tetragonal Co6NiPt (P4/mmm, No. 123), superlattice with 1/1 periodicity by DFT-HSE06 => density of states N(E) averaged over approximately E_F ± 0.4 eV 0.417 states/eV per atom, spin polarization near the Fermi level -51.09 %, maximum site-projected spin moment 2.136 Bohr magnetons
monoclinic CsRbH2Te2 (P2_1/m, No. 11), superlattice with 2/2 periodicity by DFT-PBEsol => heat of formation -0.51 eV per atom
zinc-blende BP (F-43m) by mBJ => strong-absorption onset (α = 10 μm⁻¹) 4.368 eV, power reflection coefficient at 589 nm 23.87 %, optical constant n at 589 nm 2.911, extinction coefficient at 589 nm 0.000, optical constant n at 193 nm 5.332, extinction coefficient at 193 nm 2.738 [expt.: refractive index 3.251 (at 500 nm, 298 K)]
Nb2Mo5W5 (P2/c), 2 + 2 superlattice by DFT-r2SCAN => density of states N(E) averaged over approximately E_F ± 0.4 eV 0.458 states/eV per atom
orthorhombic NbNiPd (Pmmm, No. 47), superlattice with 1/1 periodicity by WC => average volume per atom 14.1 Å3/atom
rhombohedral HgBiAs (R3m, No. 160) by DFT-PBEsol => average volume per atom 27.3 Å3/atom
rhombohedral InBiSe2 (R-3m, No. 166) by DFT-r2SCAN => computed E_g 0.00 eV
trigonal Au3CuIn (P3m1, No. 156) by r2SCAN+rVV10 (remark: doubtful: it includes the strain energy of another functional's geometry) => heat of formation -0.01 eV per atom
monoclinic CoNiCuSn (Pm, No. 6), superlattice with 2/2 periodicity by DFT-PBEsol => heat of formation -0.06 eV per atom
IrFe2Co2Ni (P21), 2 + 2 superlattice by DFT-r2SCAN (remark: doubtful: it includes the strain energy of another functional's geometry) => heat of formation 0.00 eV per atom
monoclinic Fe2Co2Ni3Pd3 (Pm, No. 6), superlattice with 1/1 periodicity by DFT-PBEsol => mass density 10.06 g/cm³, mean NN distance 2.481 Å, lattice parameter along the a axis 4.379 Å, b-axis lattice constant 2.605 Å, c-axis lattice parameter 10.54 Å, ∠(a, c) of the conventional cell 95.28 °
orthorhombic Pd2B (Pnnm, No. 58) by DFT-HSE06 => computed E_g 0.00 eV
tetragonal BaCa2SnO (P4/mmm, No. 123) by DFT-r2SCAN => mass density 4.453 g/cm³, mean NN distance 2.732 Å, lattice parameter along the a axis 4.998 Å, c-axis lattice parameter 5.259 Å, mean Ca–neighbor distance (2 nearest neighbors) 2.499 Å
rhombohedral niobium(IV) selenide (NbSe2) (R3m, No. 160) by r2SCAN+D3(BJ) => average volume per atom 21.8 Å3/atom [expt.: NbSe2 (P-6m2): volume 21.56 Å³/atom (diffraction)]
monoclinic molybdenum diarsenide (MoAs2) (C2/m, No. 12) by rev-vdW-DF2 (remark: doubtful: it includes the strain energy of another functional's geometry) => heat of formation -0.19 eV per atom
trigonal CsAlAsH (P3m1, No. 156) by HISS => average volume per atom 24.5 Å3/atom
rhombohedral Zr3Ta3Al2 (R32, No. 155) by DFT-PBEsol => density of states N(E) averaged over approximately E_F ± 0.4 eV 1.185 states/eV per atom
monoclinic VPdIr4 (C2/m, No. 12) by DFT-HSE06 => density of states N(E) averaged over approximately E_F ± 0.4 eV 0.753 states/eV per atom
cubic lanthanum orthoferrite (LaFeO3) (Pm-3m, No. 221) by DFT (LDA) => average volume per atom 10.7 Å3/atom [expt.: LaFeO3 (Pnma): volume 12.14 Å³/atom (275 K, diffraction)]
rhombohedral InBiTeSe (R3m, No. 160), superlattice with 1/1 periodicity by BLYP => heat of formation -0.40 eV per atom
triclinic Zn2SiGeP2Sb2 (P1, No. 1), superlattice with 1/1 periodicity by DFT-HSE06 => mass density 4.761 g/cm³, mean NN distance 2.385 Å, lattice parameter along the a axis 5.774 Å, b-axis lattice constant 5.781 Å, c-axis lattice parameter 6.867 Å, mean Si–neighbor distance (4 nearest neighbors) 2.422 Å
rhombohedral Li4ReWS6 (R-3, No. 148), superlattice with 1/1 periodicity by DFT-r2SCAN => mass density 5.461 g/cm³, mean NN distance 2.442 Å, lattice parameter along the a axis 6.059 Å, c-axis lattice parameter 16.93 Å, mean Re–neighbor distance (6 nearest neighbors) 2.421 Å, mean W–neighbor distance (6 nearest neighbors) 2.427 Å
monoclinic Sr2Ni4GaGe (P2_1/m, No. 11), superlattice with 2/2 periodicity by DFT-r2SCAN => mean Ge–neighbor distance (6 nearest neighbors) 2.388 Å, mean Ga–neighbor distance (6 nearest neighbors) 2.405 Å
trigonal Hf3Zr3FeSe2 (P31m, No. 157), superlattice with 2/2 periodicity by MACE-MPA-0 (machine-learned potential) => average volume per atom 19.2 Å3/atom
Sr2Y2O4IBr (P4mm), 2 + 2 superlattice by DFT-r2SCAN => average volume per atom 22.0 Å3/atom
NbSeS (R3m), 1 + 1 superlattice by rev-vdW-DF2 => bulk elastic modulus 50 GPa
trigonal Fe3Ni3C2 (P321, No. 150), superlattice with 1/1 periodicity by PBEsol+DMFT => largest lasting magnetic moment of any d shell in the paramagnetic regime 1.082 Bohr magnetons, largest equal-time local magnetic moment of any d shell 2.038 Bohr magnetons, mass enhancement m*/m 2.320
tetragonal Nb2Pd (I4/mcm, No. 140) by DFT-PBEsol => power reflection coefficient at 589 nm 64.55 %, optical constant n at 589 nm 3.273, optical constant n at 193 nm 1.156, extinction coefficient at 193 nm 2.217
monoclinic LiLa2AuO2TeS (Pm, No. 6), superlattice with 2/2 periodicity by DFT (LDA) => computed E_g 1.21 eV
TaRhAu (I4mm) by DFT-PBEsol => density of states N(E) averaged over approximately E_F ± 0.4 eV 0.550 states/eV per atom
trigonal KNaCd2Bi2 (P-3m1, No. 164) by PET-OMAD-S (machine-learned potential) => bulk elastic modulus 20 GPa
orthorhombic V4PdIn (Cmmm, No. 65) by DFT-PBEsol => density of states N(E) averaged over approximately E_F ± 0.4 eV 0.932 states/eV per atom